[rev-vdW-DF2] Ba₃PbCl₄F₄ in P4mm: formation energy = -3.10 eV per atom
[DFT-r2SCAN] Sb₃Te₂(101̄3) slab in P3̄m1 (remark: perhaps lowered by a distortion): surface energy = 0.34 J/m²
[DFT-r2SCAN] Hf2MoSi2 in P4/mbm: formation energy = -0.81 eV per atom
[r2SCANh] Sr₆CdSn(BO₃)₆ in R3̄ (remark: without LO-TO splitting): highest zone-center phonon = 1354 cm⁻¹
[r2SCAN+DMFT at 600 K with no U on the anions] CaV₂O₅ in Pmmn: photon energy at which an insulator's absorption reaches 5 per μm by DMFT = 1.5 eV, solar absorptance of a 200 nm film by DMFT = 46.7 %, absorption coefficient at 633 nm by DMFT = 4.3 per μm, reflectance at 633 nm by DMFT = 13 %
[DFT-r2SCAN] EuBr2 in Pnnm: magnetic moment = 2.33 μB per atom
[DFT-HSE06] Sr3TaAs3O in Pnma: magnetic moment = 0.00 μB per atom
[DFT-r2SCAN] Ti₆ON in P3̄1c: bulk modulus = 165 GPa
[r2SCAN+rVV10, for the best-conducting or the mean polarisation] Li₂YSi₂ in I4/mmm (remark: above a zero of ε1 at 1.06 eV that is too damped to count): energy of the lowest plasmon for the best-conducting or the mean polarisation = 14.81 eV
[HSE06+D3] AgBiCr₂O₈ in I4̄: calculated band gap = 2.68 eV
[AMSET without the carriers' screening of phonons (r2SCAN's bands fitted to HSE06's, with spin-orbit coupling)] chalcopyrite CdSiSb₂: Seebeck coefficient with 10¹⁹ electrons per cm³ at 600 K by AMSET = -218 μV/K, rate at which polar phonons scatter electrons in the pure crystal at 600 K = 10.2 per ps, share of polar phonons in the pure crystal's scattering of electrons at 600 K = 75 %, conductivity with 10¹⁹ electrons per cm³ at 600 K by AMSET = 626 S/cm
[G0W0 with spin-orbit coupling] LiAlSe₂ (lithium aluminum selenide) in I4̄2d: calculated band gap = 4.81 eV; vs experiment: LiAlSe2 (Pna21): band gap 3.6 eV (powder, optical band gap)